DFT results

| Compound | Symmetry | Case | Theory | Remark | Result | expt. |
|---|---|---|---|---|---|---|
| tetragonal MgCdGe2P4 | I-4, no. 82 | - | Boltzmann equation in the hybrid HSE06 | - | share of the lattice thermal conductivity that is tunnelling between modes at 300 K by the Boltzmann equation in HSE06 0.50 %; ratio of the best direction's lattice thermal conductivity to the worst's at 300 K by the Boltzmann equation in HSE06 1.05; lattice thermal conductivity in its worst direction at 300 K by the Boltzmann equation in HSE06 14.09 W/(m K); mean width of the phonons, as a share of their frequency, at 300 K by the Boltzmann equation in HSE06 0.71 %; mean lattice thermal conductivity in HSE06 at 300 K 14.55 W/(m K) | - |
| AgAsSe | Pnma | - | r2SCAN | - | formation energy -0.09 eV/atom | - |
| defect chalcopyrite zinc gallium selenide | - | - | DD-RSH-CAM with spin-orbit coupling | - | computed band gap 2.88 eV | band gap 2.2 eV (defect chalcopyrite, 298 K, approximate) |
| monoclinic ditellurium pentoxide | P2_1, no. 4 | - | r2SCAN+rVV10 | - | net magnetic moment 0.00 μB/atom | - |
| SnS2 | Fd-3m | - | r2SCAN+rVV10 | without LO-TO splitting | highest zone-center phonon frequency 325 cm-1 | SnS2 (P-3m1): highest zone-centre phonon 339 cm⁻¹ (single crystal, room-temperature far-infrared reflectivity) |
| monoclinic Ge2TeSe2 | Cc, no. 9 | - | HSE06 | - | computed band gap 1.68 eV | - |
| beta-gallium selenide | - | temperature: 600, carriers: electrons, doping: 19 | r2SCAN's bands with HSE06+D3's correction to the gap (with spin-orbit coupling) | - | computed band gap with spin-orbit coupling 1.73 eV | GaSe (P63/mmc): band gap 2.0 eV |
| LiV4O10 | Pm | - | r2SCAN+U | - | net magnetic moment 0.00 μB/atom | - |
| Bi2Te2Se | R-3m | - | strained cells' levels (r2SCAN, without spin-orbit coupling) | - | electrons' deformation potential 5.0 eV | - |
| monoclinic Sc4GeTe4 | C2/m, no. 12 | - | r2SCAN+U | - | net magnetic moment 0.00 μB/atom | - |
| cubic Ag2Mg2F7 | Fd-3m, no. 227 | (331)-oriented surface | r2SCAN | perhaps lowered by a distortion | surface energy 0.59 J/m2 | - |
| monoclinic CsIn5S8 | C2/m, no. 12 | (101)-oriented surface | r2SCAN | - | surface energy 0.32 J/m2 | - |
| cubic Fe10GaB3 | Fm-3m, no. 225 | (110)-oriented surface | r2SCAN | - | surface energy 2.30 J/m2 | - |
| orthorhombic Sc5Tc2C7 | Cmmm, no. 65 | - | r2SCAN | - | net magnetic moment 0.00 μB/atom | - |
| orthorhombic BaYAgTe3 | Cmcm, no. 63 | - | r2SCAN+rVV10 | - | volume 32.0 Å³/atom | volume 31.42 Å³/atom (diffraction) |
| tetragonal CsPt2P2 | I4/mmm, no. 139 | (101)-oriented surface | r2SCAN | perhaps lowered by a distortion | surface energy 0.24 J/m2 | - |
| CdSbS2Cl | Pnma | - | AMSET (on HSE06's bands) | - | mobility of electrons in the photodiode 27.9 cm²/(V s); mobility of holes in the photodiode 2.7 cm²/(V s) | - |
| hexagonal Sr3CrN3 | P6_3/m, no. 176 | - | r2SCAN | - | volume 19.5 Å³/atom | - |
| orthorhombic RbAuSe | Cmcm, no. 63 | - | r2SCAN+rVV10 | - | formation energy -0.82 eV/atom | - |
| sylvanite AgAuTe4 | - | - | r2SCAN | - | transmittance of daylight through a film 10 nm thick 20 %; plasmonic quality −ε1/ε2 at 633 nm 0.00; reflectance at 633 nm 53 %; contrast of the reflectance between polarisations at 633 nm 11 points | - |
| hexagonal ScZrN | P-6m2, no. 187 | - | r2SCAN | - | density 5.22 g/cm³; energy above competing phases 86 meV/atom; cohesive energy 6.21 eV/atom; states at Fermi level 0.31 per eV per atom | - |
| tetragonal TiSn2O4 | P4_2/mbc, no. 135 | - | PBEsol | - | net magnetic moment 0.00 μB/atom | - |
| monoclinic MgHg2Te3 | Cc, no. 9 | temperature: 300 | Boltzmann equation in the hybrid HSE06 | - | mean lattice thermal conductivity at 300 K by the Boltzmann equation in HSE06 0.956 W/(m K); mean width of the phonons, as a share of their frequency, at 300 K by the Boltzmann equation in HSE06 4.96 % | - |
| spinel zinc aluminum selenide | - | - | r2SCAN | - | formation energy -0.95 eV/atom | - |